Calculated properties

Compound; Space group; System; Theory; Remark; Result; experiment
Ta4C3; R3m, #160; -; MACE-MPA-0 (machine-learned potential); -; V/N 12.3 Å3/atom; -
SnSi3C4; Amm2; +0.8% uniaxial strain along [100]; r2SCAN; -; electron effective mass 0.29 mₑ; -
Al3NP2; P3m1, #156; -; r2SCAN+rVV10; -; bulk elastic modulus 110 GPa; -
W4GaTe8; F-43m; -; r2SCAN+rVV10; -; calculated energy gap 0.00 eV; -
Tl; Fm-3m, #225; -; rev-vdW-DF2; -; calculated energy gap 0.00 eV; Tl (P63/mmc): band gap = 0 eV (a metal, no gap)
SiGe; Cm; -; PBEsol; -; "unit cell dimension a 17.03 angstrom; b lattice parameter 3.923 angstrom; c-axis lattice parameter 7.842 angstrom; density 3.935 g/cm³; average distance from each atom to its closest neighbor 2.385 angstrom; β (conventional cell) 103.3 °"; -
LiNa3Br4; P-43m, #215; -; PBE; -; static k value 4.2; -
Ge3Si7; Imm2, #44; +1.5% biaxial strain in the (001) plane; GFN1-xTB (tight binding); -; "reciprocal of the direction-averaged inverse hole effective mass 0.240 mₑ; strain energy Es 3.746 meV per atom; average in-plane stress (σxx + σyy)/2 (tensile > 0) 1.727 GPa"; -
SiGe2N4; P21/m; -; GLLB-SC; -; calculated energy gap 4.31 eV; -
AlTi; Pmm2, #25; -; LDA; doubtful: it includes the strain energy of another functional's geometry; total energy with respect to the Pmmm-ordered phase -41.42 meV per atom; -
GaAl2P3; I-4m2; on the lattice of GaAl2As3; PBEsol; -; bulk elastic modulus 50 GPa; -
Cd3S2Se; Cm; -; PBE; -; reciprocal of the direction-averaged inverse hole effective mass 0.271 mₑ; -
PbSn2C3; P3m1; -; PET-OMat-S (machine-learned potential); without LO-TO splitting; top zone-centre optical mode 610 cm^-1; -
BiLiO3; R-3, #148; -; SevenNet-0+D3(BJ) (machine-learned potential); -; V/N 12.5 Å3/atom; -
ScLaO3; P3m1, #156; -; PBE; -; reciprocal of the direction-averaged inverse hole effective mass 1.924 mₑ; -
SnWO4; Pnna, #52; +1.2% biaxial strain in the (010) plane; CHGNet 0.3.0 (machine-learned potential); -; V/N 14.7 Å3/atom; unstrained SnWO4 (Pnna): volume = 13.65 Å³/atom (diffraction)